Calculated properties

BiCuOTe in No. 129
functional: r2SCAN+rVV10
crystallographic density D<sub>x</sub>: 8.99 g/cm^3
ΔE vs. competing phases: 23 meV/atom
cohesive energy E<sub>c</sub>: 3.65 eV/atom

Th2ReOs3 in R-3m
functional: r²SCAN
formation energy per atom: -0.25 eV/atom

Br<sub>2</sub>Pt in No. 12
functional: r2SCAN+D4
net magnetization: 0.00 Bohr magnetons per atom

IrSiTa in No. 216
functional: r²SCAN
calculated band gap: 1.00 eV

Br<sub>6</sub>K<sub>2</sub>Mn in No. 87
functional: r²SCAN
crystallographic density D<sub>x</sub>: 3.73 g/cm^3
ΔE vs. competing phases: -29 meV/atom
cohesive energy E<sub>c</sub>: 2.79 eV/atom

KBaSeF in P4/nmm
functional: HSE
calculated band gap: 3.29 eV

Li<sub>3</sub>Pt<sub>2</sub>Sb<sub>2</sub> in No. 115, no spin
functional: r²SCAN
volume per atom: 17.2 Å3/atom

Pt<sub>3</sub>S<sub>3</sub>SeTl<sub>2</sub> in No. 8
functional: r2SCAN+rVV10
shear modulus μ: 16 GPa
Young's modulus: 44 GPa

Ca<sub>2</sub>Hf<sub>5</sub>O<sub>12</sub> in No. 2
functional: r²SCAN
crystallographic density D<sub>x</sub>: 8.16 g/cm^3
ΔE vs. competing phases: 36 meV/atom
cohesive energy E<sub>c</sub>: 7.38 eV/atom

HgMn<sub>2</sub>O<sub>4</sub> in No. 141
functional: a study of an altermagnet's splitting in HSE06 (with r2SCAN+U's k-mesh correction)
HSE06-calculated average altermagnetic (AM) splitting of opposite-spin bands: 0.083 eV

AlLiO<sub>4</sub>Si in No. 24
functional: HSE
calculated band gap: 6.87 eV

AlBNa<sub>2</sub>O<sub>4</sub> in No. 82
functional: r²SCAN
volume per atom: 10.3 Å3/atom

Cu<sub>2</sub>Mn<sub>3</sub>O<sub>8</sub> in No. 12
functional: r²SCAN
volume per atom: 11.0 Å3/atom
experiment: volume 10.04 Å³/atom (diffraction)

KV2O4 in C2/m
functional: r²SCAN
remark: the magnetic order is undecided
max. atomic moment: 1.15 Bohr magnetons
volume magnetization μ<sub>0M</sub>: 0.37 T
abs(P(E<sub>F</sub>)): 100 %
lowest energy among non-FM spin configurations, referenced to FM: 0.0 meV per magnetic atom

Co<sub>2</sub>HfIn in No. 225
functional: r²SCAN
crystallographic density D<sub>x</sub>: 11.19 g/cm^3
ΔE vs. competing phases: -58 meV/atom
cohesive energy E<sub>c</sub>: 4.86 eV/atom
N(E<sub>F</sub>): 0.27 per eV per atom

ordered CsTe<sub>0.5</sub>Se<sub>0.5</sub> in No. 44
functional: r2SCAN+rVV10
volume per atom: 52.4 Å3/atom

Ag<sub>2</sub>HgSiTe<sub>4</sub> in No. 121
functional: r2SCAN+rVV10
bulk modulus: 48 GPa

LuPb<sub>2</sub> in No. 71
functional: r²SCAN
net magnetization: 0.00 Bohr magnetons per atom

Ba<sub>4</sub>Fe<sub>3</sub>O<sub>7</sub> in No. 71
functional: r2SCAN+U
crystallographic density D<sub>x</sub>: 5.94 g/cm^3
ΔE vs. competing phases: 34 meV/atom

BeZrN2 in Cm
functional: GGA-PBE
crystallographic density D<sub>x</sub>: 4.82 g/cm^3
cohesive energy E<sub>c</sub>: 6.30 eV/atom

AcKTe<sub>2</sub> in No. 225
functional: r2SCANh
calculated band gap: 1.70 eV

Cs<sub>3</sub>CuO<sub>3</sub> in No. 189
functional: r²SCAN
crystallographic density D<sub>x</sub>: 4.89 g/cm^3
ΔE vs. competing phases: 42 meV/atom
cohesive energy E<sub>c</sub>: 3.18 eV/atom

Li<sub>3</sub>MnO<sub>4</sub> in No. 31
functional: r²SCAN
remark: the magnetic order is undecided
max. atomic moment: 1.49 Bohr magnetons
volume magnetization μ<sub>0M</sub>: 0.28 T
lowest energy among non-FM spin configurations, referenced to FM: 0.0 meV per magnetic atom

Al<sub>4</sub>BiSe<sub>5</sub> in No. 1
functional: r2SCAN+rVV10
formation energy per atom: -0.78 eV/atom